Calculated properties

TiGaSi (space group Cmcm), +2.4% biaxial strain in the (001) plane; HSE06; D(E) averaged from about 0.2 eV below to about 0.2 eV above EF 0.374 states/eV per atom; elastic strain energy 13.03 meV atom⁻¹; mean biaxial stress (tension positive) 5.610 GPa
Cr3Si-type Mo3Sn, -3% biaxial strain in the (001) plane; r2SCAN; D(E) averaged from about 0.2 eV below to about 0.2 eV above EF 0.550 states/eV per atom; elastic strain energy 47.57 meV atom⁻¹; mean biaxial stress (tension positive) -16.29 GPa
IrAg2CuAl4 (space group P3m1); HSE06; D(E) averaged from about 0.2 eV below to about 0.2 eV above EF 0.190 states/eV per atom; shear modulus (VRH average) 38.06 GPa; Young's modulus (Voigt–Reuss–Hill average) 103.4 GPa; elastic modulus C11 192.1 GPa; elastic modulus C12 116.9 GPa; elastic modulus C13 77.04 GPa
Sn3Si2C3 (space group Fmm2, No. 42); r²SCAN+rVV10; D(E) averaged from about 0.2 eV below to about 0.2 eV above EF 0.510 states/eV per atom
LaCo2Ag intermetallic (space group P4/mmm, No. 123); HSE12s; D(E) averaged from about 0.2 eV below to about 0.2 eV above EF 0.464 states/eV per atom; spin polarisation of the electronic states near the Fermi level -19.20 %; max. atomic spin moment ms 1.805 μB
scandium titanium phosphide ScTiP (space group P4/nmm, No. 129); rVV10; D(E) averaged from about 0.2 eV below to about 0.2 eV above EF 0.934 states/eV per atom
TaGa (space group Cmcm); PBEsol; D(E) averaged from about 0.2 eV below to about 0.2 eV above EF 0.228 states/eV per atom; avg. Fermi velocity vF 5.178 10⁵ m/s
Zn2Al intermetallic (space group C2/m, No. 12), on the lattice of Au2Al; rVV10; D(E) averaged from about 0.2 eV below to about 0.2 eV above EF 0.349 states/eV per atom
NbPd2 intermetallic (space group Immm, No. 71); HSE06; D(E) averaged from about 0.2 eV below to about 0.2 eV above EF 0.482 states/eV per atom; avg. Fermi velocity vF 6.766 10⁵ m/s
CaScAg2Pb2 intermetallic (space group P-3m1, No. 164), on the lattice of CaScCu2Pb2; LDA; D(E) averaged from about 0.2 eV below to about 0.2 eV above EF 0.486 states/eV per atom
lithium gallium telluride LiGaTe2 (space group P3m1, No. 156), on the lattice of LiAlTe2; PBEsol; D(E) averaged from about 0.2 eV below to about 0.2 eV above EF 0.251 states/eV per atom; avg. Fermi velocity vF 4.017 10⁵ m/s
V3In (space group Pm-3n), on the lattice of Ta3In; PBEsol; D(E) averaged from about 0.2 eV below to about 0.2 eV above EF 1.627 states/eV per atom; spin polarisation of the electronic states near the Fermi level -43.09 %; max. atomic spin moment ms 0.537 μB
HfMg5 intermetallic (space group Cmmm, No. 65); LDA; D(E) averaged from about 0.2 eV below to about 0.2 eV above EF 0.666 states/eV per atom
TaVGa2 intermetallic (space group Amm2, No. 38), +1.6% biaxial strain in the (001) plane; PBEsol; D(E) averaged from about 0.2 eV below to about 0.2 eV above EF 0.377 states/eV per atom; avg. Fermi velocity vF 3.303 10⁵ m/s; elastic strain energy 6.306 meV atom⁻¹; mean biaxial stress (tension positive) 4.222 GPa
TiNbNi2Zn2 intermetallic (space group P-3m1, No. 164); HSEsol+SOC; D(E) averaged from about 0.2 eV below to about 0.2 eV above EF 0.346 states/eV per atom
BaY3Pd intermetallic (space group Pm-3m, No. 221); HSE06; D(E) averaged from about 0.2 eV below to about 0.2 eV above EF 0.909 states/eV per atom
WZnAl2 (space group I-4m2), at 5 GPa; PBEsol; D(E) averaged from about 0.2 eV below to about 0.2 eV above EF 0.136 states/eV per atom
Ca2Pt2Ga intermetallic (space group Immm, No. 71); r2SCAN; D(E) averaged from about 0.2 eV below to about 0.2 eV above EF 0.394 states/eV per atom; direction-averaged Drude plasma frequency 4.425 eV; mean ρ0 × λ over crystal directions 17.07 10⁻¹⁶ Ω m²
CoNi3In4 intermetallic (space group Im-3m, No. 229); HSE06; D(E) averaged from about 0.2 eV below to about 0.2 eV above EF 0.212 states/eV per atom; spin polarisation of the electronic states near the Fermi level 10.51 %; max. atomic spin moment ms 1.834 μB
VTi2SiC4 (space group P3m1, No. 156), -1.5% uniaxial strain along [11-20], other dimensions held; HSE06; D(E) averaged from about 0.2 eV below to about 0.2 eV above EF 0.200 states/eV per atom; elastic strain energy 2.882 meV atom⁻¹; uniaxial stress (+ tensile, − compressive) -5.271 GPa
TiAg2 intermetallic (space group P6/mmm, No. 191); LDA; D(E) averaged from about 0.2 eV below to about 0.2 eV above EF 0.785 states/eV per atom; avg. Fermi velocity vF 4.015 10⁵ m/s; shear modulus (VRH average) 46.62 GPa; Young's modulus (Voigt–Reuss–Hill average) 126.5 GPa; elastic modulus C11 239.0 GPa; elastic modulus C12 136.0 GPa
Au2Ge2BiSb (space group Pm), +1% uniaxial strain along [001], other dimensions held; WC; D(E) averaged from about 0.2 eV below to about 0.2 eV above EF 0.463 states/eV per atom
NbTa2Ge2Si4 (space group C222, No. 21); PBEsol; D(E) averaged from about 0.2 eV below to about 0.2 eV above EF 0.377 states/eV per atom; shear modulus (VRH average) 140.2 GPa; Young's modulus (Voigt–Reuss–Hill average) 335.2 GPa; ν_VRH 0.195; polycrystalline longitudinal sound velocity 6.461 km s⁻¹; S-wave velocity of the polycrystalline material 3.976 km s⁻¹
ZrAuCu4 intermetallic (space group F-43m, No. 216), -1.6% biaxial strain in the (111) plane; r2SCAN; D(E) averaged from about 0.2 eV below to about 0.2 eV above EF 0.527 states/eV per atom; elastic strain energy 7.037 meV atom⁻¹; mean biaxial stress (tension positive) -5.192 GPa
zirconium indium nitride Zr2InN (space group R3m, No. 160); PBEsol; D(E) averaged from about 0.2 eV below to about 0.2 eV above EF 0.440 states/eV per atom; avg. Fermi velocity vF 3.832 10⁵ m/s
dysprosium cobalt silicide DyCoSi (space group P4/nmm, No. 129); r2SCAN; D(E) averaged from about 0.2 eV below to about 0.2 eV above EF 1.870 states/eV per atom; spin polarisation of the electronic states near the Fermi level -66.66 %; max. atomic spin moment ms 4.732 μB
PtRh3 intermetallic (space group Cmmm, No. 65); PBEsol; D(E) averaged from about 0.2 eV below to about 0.2 eV above EF 1.495 states/eV per atom; avg. Fermi velocity vF 4.097 10⁵ m/s; shear modulus (VRH average) 152.5 GPa; Young's modulus (Voigt–Reuss–Hill average) 390.4 GPa; ν_VRH 0.280; polycrystalline longitudinal sound velocity 5.751 km s⁻¹
scandium gallium nitride Sc4Ga2N (space group I4/mmm, No. 139), on the lattice of Y4Ga2N; LDA; D(E) averaged from about 0.2 eV below to about 0.2 eV above EF 0.685 states/eV per atom
titanium molybdenum niobium carbide TiMo2NbC2 (space group Pm, No. 6); LDA; D(E) averaged from about 0.2 eV below to about 0.2 eV above EF 0.434 states/eV per atom
Sc2PdCu2 intermetallic (space group I4/mmm, No. 139); HSE03; D(E) averaged from about 0.2 eV below to about 0.2 eV above EF 0.427 states/eV per atom
Lu2AgSn intermetallic (space group Fm-3m, No. 225), on the lattice of Y2AgSn; LDA; D(E) averaged from about 0.2 eV below to about 0.2 eV above EF 1.031 states/eV per atom; avg. Fermi velocity vF 3.308 10⁵ m/s
hcp Co (space group P6_3/mmc, No. 194), +3% shear strain between [1-100] and [0001]; PBEsol; D(E) averaged from about 0.2 eV below to about 0.2 eV above EF 0.851 states/eV per atom; avg. Fermi velocity vF 3.451 10⁵ m/s; spin polarisation of the electronic states near the Fermi level -62.07 %; max. atomic spin moment ms 1.634 μB; elastic strain energy 3.384 meV atom⁻¹; tangential stress 3.398 GPa [experiment: unstrained Co (P63/mmc): ordered moment = 1.71 μB (powder, for Co)]